MACE-MPA-0 (machine-learned potential) predicts that KLiMoO4 [Cm] (remark: without LO-TO splitting) has a maximum zone-center phonon frequency (no LO-TO splitting) of 881 cm⁻¹.
PBEsol gives wurtzite SiGe (remark: without LO-TO splitting) a maximum zone-center phonon frequency (no LO-TO splitting) of 404 cm⁻¹. Experiment gives Si0.5Ge0.5 (diamond-type random alloy, Fd-3m) a highest zone-centre phonon of 490 cm⁻¹ (film, 300 K, Raman scattering).
MACE-MPA-0 (machine-learned potential) predicts that Sc5N4P [R-3m] (remark: without LO-TO splitting) has a maximum zone-center phonon frequency (no LO-TO splitting) of 591 cm⁻¹.
CHGNet 0.3.0 (machine-learned potential) predicts that HfWMnBaO₆ [F-43m] (remark: without LO-TO splitting) has a maximum zone-center phonon frequency (no LO-TO splitting) of 609 cm⁻¹.
MACE-MPA-0 (machine-learned potential) predicts that Al₆Ni₅Rh [P4/mmm] (remark: without LO-TO splitting) has a maximum zone-center phonon frequency (no LO-TO splitting) of 359 cm⁻¹.
PBE gives Na2CO3 [C2/m] (-2.4% biaxial strain in the (001) plane) (remark: without LO-TO splitting) a maximum zone-center phonon frequency (no LO-TO splitting) of 1423 cm⁻¹. In experiments on Na2CO3 (C2/m), the highest zone-centre phonon is 1425 cm⁻¹ (film, 80 K, infrared absorption).
PET-OMat-S+D3(BJ) (machine-learned potential) predicts that rock-salt YN (remark: without LO-TO splitting) has a maximum zone-center phonon frequency (no LO-TO splitting) of 189 cm⁻¹.
PBE gives PbMgSSe [R3m] (-2.4% biaxial strain in the (11-20) plane, other dimensions held) (remark: without LO-TO splitting) a maximum zone-center phonon frequency (no LO-TO splitting) of 243 cm⁻¹.